PBE gives Hf3TaSi8 (C222, #21) a volume of 16 Å³/atom. LDA gives NbMoS4 (P-6m2, #187) ((0001) biaxial strain, ε = +1%) a volume of 18 Å³/atom. PBEsol predicts that In2GaFeTe6 (P-6m2) has a volume of 30 Å³/atom. Measurements on CrSi2 (P6422) at ambient pressure find a volume of 12.02 Å³/atom (diffraction). PET-OMat-S+D3(BJ) (machine-learned potential) gives C40 CrSi2 (at a pressure of 1.5 GPa) a volume of 11 Å³/atom. As measured, PbTe (Fm-3m) at ambient pressure has a volume of 33.73 Å³/atom (diffraction). r²SCAN predicts that rock-salt PbTe (Fm-3m, #225) (at a pressure of 1.5 GPa) has a volume of 34 Å³/atom. PBEsol predicts that Pb2TeSeO6 (Pm) (-1% uniaxial strain along [010]) has a volume of 16 Å³/atom. Experiment gives CaTe (Fm-3m) a volume of 31.93 Å³/atom (diffraction). PBEsol gives rock-salt CaTe (Fm-3m) a volume of 32 Å³/atom. GFN1-xTB (tight binding) predicts that Mo6InSe8 Chevrel phase ((0001) biaxial strain, ε = +1%) has a volume of 20 Å³/atom. rev-vdW-DF2 gives VSn2S6 (P-3m1, #164) (-1.5% axial strain in the [0001] direction) a volume of 21 Å³/atom. PW91 predicts that Li3Ag (I4/mmm, #139) has a volume of 17 Å³/atom. PBE predicts that Zn3SSeTe (P3m1, #156) ((11-20) biaxial strain, ε = -3%) has a volume of 23 Å³/atom. PET-OMat-S (machine-learned potential) gives Ti4Ni3P8 (P-4m2, #115) a volume of 14 Å³/atom. PET-OMat-S (machine-learned potential) predicts that IrPdSi2 (Pmc21, #26) has a volume of 15 Å³/atom. SevenNet-l3i5 (machine-learned potential) gives HfCo5NiGe6 (Cmm2, #35) (+2.25% axial strain in the [100] direction) a volume of 13 Å³/atom. PBE gives SmVB3C (Pbam, #55) a volume of 10 Å³/atom. LDA gives SnZrO3 (Pm-3m) a volume of 14 Å³/atom. PBEsol gives rock-salt MgSe a volume of 20 Å³/atom. SevenNet-l3i5 (machine-learned potential) predicts that TiZrS3O (Amm2, #38) has a volume of 19 Å³/atom. PBEsol predicts that TiNbSi4 (Amm2, #38) has a volume of 14 Å³/atom. MACE-MPA-0+D3(BJ) (machine-learned potential) predicts that WMoS2Se2 (P-6m2, #187) ((0001) biaxial strain, ε = -3%) has a volume of 18 Å³/atom. GFN1-xTB (tight binding) gives PbSi2N4 (P21/m, #11) a volume of 14 Å³/atom. rVV10 gives SnSbCl (P3m1) (at 4 GPa) a volume of 28 Å³/atom. LDA predicts that Ga2CO (P-6m2, #187) has a volume of 11 Å³/atom. r²SCAN gives CuAlHfTiO6 (R3, #146) a volume of 10 Å³/atom. In the lab, CuGaSe2 (I-42d) shows a volume of 21.76 Å³/atom (293 K, diffraction). PET-OMAD-S (machine-learned potential) predicts that chalcopyrite CuGaSe2 (I-42d, #122) has a volume of 21 Å³/atom. r²SCAN gives SnGe (F-43m) a volume of 29 Å³/atom. PBE+D3(BJ) predicts that Au2AgIn2 (P3m1, #156) ((0001) biaxial strain, ε = +1.5%) has a volume of 20 Å³/atom. MACE-MPA-0 (machine-learned potential) predicts that Ba3HfTi2O9 (P4/mmm, #123) (+1% axial strain in the [001] direction) has a volume of 14 Å³/atom. r²SCAN gives Zr2TiNiSi4 (Pm, #6) a volume of 15 Å³/atom. PET-MAD-S 1.6 (machine-learned potential) predicts that Li2AgNbO4 (P-6m2, #187) has a volume of 13 Å³/atom. revPBE predicts that ordered Si0.5Sn0.5 (P-3m1, #164) has a volume of 28 Å³/atom. LDA gives Ti3Nb2N5 (R-3m, #166) (at a pressure of 3 GPa) a volume of 10 Å³/atom.